First-principles data

formula, symmetry, system, method, remark, result, expt.
orthorhombic Y5ScRh3Pd3, "Imm2, no. 44", -, r²SCAN+SOC, -, ΔEf -0.90 eV atom⁻¹, -
monoclinic KS3, "C2, no. 5", -, RPA@r²SCAN, doubtful: it includes the strain energy of another functional's geometry, ΔEf -0.67 eV atom⁻¹, -
tetragonal Nb8Re, "I4/mmm, no. 139", -, PET-OMat-S (machine-learned potential), -, lowest optical-branch frequency at the BZ center (negative for an imaginary mode) 106.5 1/cm, -
hexagonal KHF2, "P63/mmc, no. 194", lattice parameters set to TlHF2 values, SevenNet-0 (machine-learned potential), -, VRH shear modulus G 7.13 GPa; Young's modulus (Voigt–Reuss–Hill average) 17.43 GPa; C11 19.16 GPa; C12 3.28 GPa; C13 4.46 GPa; C33 35.02 GPa, -
tetragonal V5Nb3, "P4/mmm, no. 123", -, PET-OMAD-S (machine-learned potential), -, volume per atom 14.7 Å3/atom, -
monoclinic C7H4BrNO, "P21, no. 4", under 4 GPa pressure, HSE06+D3, -, volume per atom 9.8 Å3/atom, "C7H4BrNO (P21) at ambient pressure: volume 11.71 Å³/atom (100 K, diffraction)"
CdZnTe2, P-4m2, "+3% uniaxial strain along [110], other dimensions held", HSE06, -, "calculated direct gap Eg,dir 1.585 eV; median energy of optical excitations 5.148 eV; E(ε) − E(0) 4.687 meV per atom; uniaxial stress (tension positive) 1.712 GPa", -
orthorhombic LiSb3O4Br2, "Amm2, no. 38", -, MACE-MPA-0 (machine-learned potential), -, volume per atom 18.3 Å3/atom, -
C8H4Cr2S8P2, Cmce, -, rVV10, doubtful, hole effective mass (harmonic mean over directions) 1.527 m_e, -
tetragonal CaNiN, "P4/mmm, no. 123", -, MACE-MPA-0 (machine-learned potential), -, C44 21.37 GPa; Poisson's ratio (Voigt–Reuss–Hill average) 0.282; longitudinal acoustic velocity (polycrystalline average) 6.129 km s⁻¹; isotropic aggregate VS 3.380 km s⁻¹; Debye temperature from elastic constants 455.6 K, -
FeIr2, P-3m1, spins parallel, BEEF-vdW, -, magnetization M 0.87 μ_B/atom, -
tetragonal Cs2AlH5, "P4/mmm, no. 123", -, HSE06, -, electron effective mass 0.57 m_e, -
hexagonal SrPdSb, "P63/mmc, no. 194", -, GGA-PBEsol, -, volume per atom 26.5 Å3/atom, -
tetragonal RuCo4Ga3, "P4/mmm, no. 123", -, PET-OMat-S (machine-learned potential), -, lowest optical-branch frequency at the BZ center (negative for an imaginary mode) 86.00 1/cm, -
Ti3V2N4, C2/m, at 4 GPa, BLYP, -, D(E) averaged from about 0.2 eV below to about 0.2 eV above EF 0.332 states/eV per atom, -
rhombohedral Ru2PtAl4, "R-3m, no. 166", -, GGA-PBEsol, -, lowest optical-branch frequency at the BZ center (negative for an imaginary mode) 115.8 1/cm, -
NbSnPtS6, P3m1, at 1 GPa, LDA, -, volume per atom 18.5 Å3/atom, -
BaOsSbO6, P312, -, GGA-PBEsol, -, reflectance (589 nm) 18.70 %; index of refraction n for 589 nm light 2.524; k at 589 nm 0.033; index of refraction n for 193 nm light 2.284; k at 193 nm 1.140, -
triclinic C20H17N3O3, "P1, no. 1", -, rVV10, -, unit cell dimension a 5.458 Å; unit-cell edge length b 8.869 Å; c lattice constant 9.294 Å; volumetric mass density 1.408 g/cc; average nearest-neighbor distance 1.147 Å; minimum first-shell distance around H 1.064 Å, "a = 5.707, b = 8.886, c = 9.503 Å (single crystal, 293 K, single-crystal X-ray diffraction, on the paper's own axes)"
tetragonal NaLaNb2O6, "P4/mmm, no. 123", -, GGA-PBEsol, -, ΔEf -2.80 eV atom⁻¹, -
MgZr2Pt9, P4/mmm, +1% biaxial strain in the (110) plane, HSE06, -, calculated E_gap 0.00 eV, -
tetragonal Pb2ZrTiO6, "P4/mmm, no. 123", -, r²SCAN, -, unit cell dimension a 4.072 Å; c lattice constant 8.061 Å; volumetric mass density 8.067 g/cc; average nearest-neighbor distance 2.149 Å, -
LiCdInTe2Se, P1, P1 order with 56% unlike pairs, GGA-PBEsol, -, isotropic aggregate VS 1.535 km s⁻¹; Debye temperature from elastic constants 163.9 K, -
hexagonal Rn, "P63/mmc, no. 194", -, vdW-DF3-opt2, -, hole effective mass (harmonic mean over directions) 1.104 m_e; VRH shear modulus G 2.43 GPa; Young's modulus (Voigt–Reuss–Hill average) 6.14 GPa; C11 7.82 GPa; C12 3.19 GPa, -